First-principles data

ordered PbBr0.5Cl1.5 (Pmn2_1, orthorhombic); r2SCAN+rVV10; mean refractive index change per unit pressure 31.56 10⁻³ per GPa; maximum stress-optic coefficient 24.5 per TPa; largest longitudinal-mode acousto-optic figure of merit 71.14 10⁻¹⁵ s³/kg; highest value of the Brillouin figure n⁷p²/(ρv) 970 10⁻⁹ m² s/kg
LiMgN (F-43m); the Wannier-Mott model (on r2SCAN's masses and permittivity); Wannier-Mott exciton radius 11.6 Å; exciton binding energy in the hydrogenic Wannier model 0.137 eV
SmZrF7 (P2_1/c, monoclinic); DFT-r2SCAN; heat of formation -4.22 eV atom⁻¹
Li4Si2B2O9 (P1, triclinic); GW (G0W0@r2SCAN); theoretical electronic band gap 9.74 eV
ordered Ba0.5Sr0.5Cu (R3m, rhombohedral); DFT-r2SCAN; minimum over directions of the r2SCAN phonon-limited resistivity ρ at 300 K 25.40 micro-ohm cm; ρ_max/ρ_min over crystal directions in r2SCAN 1.04; ρph(77 K) from Ziman's formula with r2SCAN 5.37 micro-ohm cm; phonon-limited temperature coefficient of resistivity α (r2SCAN, 300 K) 0.34 % per K; Drude mean free time of electrons at 300 K from the r2SCAN functional 23.2 fs; r2SCAN plasma frequency 2.86 eV
Sm2Zr3F16 (P422, tetragonal); DFT-r2SCAN; static dielectric constant κ 11.8
KBr2Cl (P2_1/m, monoclinic); r2SCAN+rVV10; net magnetization 0.00 μB/atom
AgAuBr2 (C2, monoclinic); DFT-HSE06; theoretical direct gap Eg^dir 3.33 eV
SrLaPt2Si2 (Imm2, orthorhombic); DFT-r2SCAN; heat of formation -1.10 eV atom⁻¹
Sr2Cu2CoO2Se2 (I4/mmm, tetragonal); DFT-r2SCAN; calculated density 6.07 g cm⁻³; ΔE vs. competing phases 37 meV/atom; E_coh per atom 4.50 eV atom⁻¹
defect chalcopyrite CdAl2Se4 (I-4, tetragonal); an optimally tuned hybrid (PBE-based); tuned short-range Hartree–Fock exchange fraction 36.1 %; mean-square spread of the Wannier orbital chosen for optimal tuning 2.71 Å²
NbPSe (Immm, orthorhombic); DFT-r2SCAN; volume per atom 17.6 Å³ per atom; vs measured: volume = 17.15 Å³/atom (diffraction)
Li2O2 (P-62m, hexagonal), temperature: 300, grain: 5; DFT-r2SCAN; largest principal value of the r2SCAN BTE lattice thermal conductivity tensor at 300 K 10.33 W/(m·K); directionally averaged lattice thermal conductivity κl at 300 K for a monoisotopic composition (Peierls–Boltzmann equation, r2SCAN) 7.98 W/(m·K); four-phonon scattering rate of heat-carrying phonons normalized to their total rate at 300 K (Boltzmann equation, r2SCAN functional) 12 %; Λ at κ_cum/κL = 0.5 (r2SCAN phonon BTE, 300 K) 7.6 nm
KTaSe2 (P6_3/mmc, hexagonal); DFT-HSE06; theoretical electronic band gap 1.11 eV
Li2TmTl5 (P4/mmm), compare: mixture; DFT (LDA) (remark: 4f levels left out); LDA equilibrium volume 21.65 Å³ per atom; LDA formation energy -0.275 eV atom⁻¹
orthorhombic TiNiSi; DFT-r2SCAN; volume per atom 13.0 Å³ per atom; vs measured: volume = 13.19 Å³/atom (diffraction)
Li3AlBr6 (R3, rhombohedral); r2SCAN+rVV10; calculated density 3.84 g cm⁻³; ΔE vs. competing phases 47 meV/atom; E_coh per atom 3.26 eV atom⁻¹
Si7PH7 (Pm, monoclinic); r2SCAN+rVV10; CBM effective mass 0.39 m₀
Zn2GeO4 (I-42m, tetragonal); r2SCAN, for one domain at 0 K; magnitude of the longitudinal piezoelectric coefficient d33 along c 0.0 pC/N
ordered K0.2Na0.8Cl (R-3m, rhombohedral); DFT-HSE06; theoretical electronic band gap 6.49 eV
K2TiF6 (P-3m1, trigonal); r2SCAN+rVV10; mean refractive index change per unit pressure 10.19 10⁻³ per GPa; maximum stress-optic coefficient 2.3 per TPa; largest longitudinal-mode acousto-optic figure of merit 2.84 10⁻¹⁵ s³/kg; highest value of the Brillouin figure n⁷p²/(ρv) 81.6 10⁻⁹ m² s/kg
CsZnSb (P63/mmc); r2SCAN+rVV10; heat of formation -0.50 eV atom⁻¹
KFeSe2 (C2/m, monoclinic); DFT-r2SCAN; volume per atom 28.8 Å³ per atom
Rb2PdBr4 (P4/mmm); r2SCAN+rVV10 with independent particles and HSE06's gap, where absorption reaches 1 per μm; threshold energy hν for an absorption coefficient of 1 per micron 3.59 eV
K3(CO3)F (R3m); DFT-r2SCAN; static dielectric constant κ 6.8
Na2Si3O7 (P2_1/c, monoclinic); DFT-HSE06; theoretical direct gap Eg^dir 6.20 eV
Cd2Ta2O6Se (Fd-3m, cubic); DFT-r2SCAN; calculated density 8.08 g cm⁻³; ΔE vs. competing phases 122 meV/atom; E_coh per atom 5.69 eV atom⁻¹
ScI2F (Immm, orthorhombic); vdW-DF-cx; volume per atom 29.1 Å³ per atom
SC16 CuCl; r2SCAN+rVV10; theoretical electronic band gap 0.87 eV; vs measured: CuCl (F-43m): band gap = 3.4 eV (direct)
ordered Na0.5Li0.5BeF3 (I-42d, tetragonal); r2SCAN+rVV10; calculated density 2.19 g cm⁻³; E_coh per atom 4.91 eV atom⁻¹
Ca2InTa3O10 (P4/mmm, tetragonal); DFT-r2SCAN; CBM effective mass 0.44 m₀
Na4BaAs2 (R-3m, rhombohedral); r2SCAN+rVV10 with independent particles and r2SCAN+rVV10's gap; ε∞ (IPA) 7.98; variation of the optical absorption onset with polarisation 0.04 eV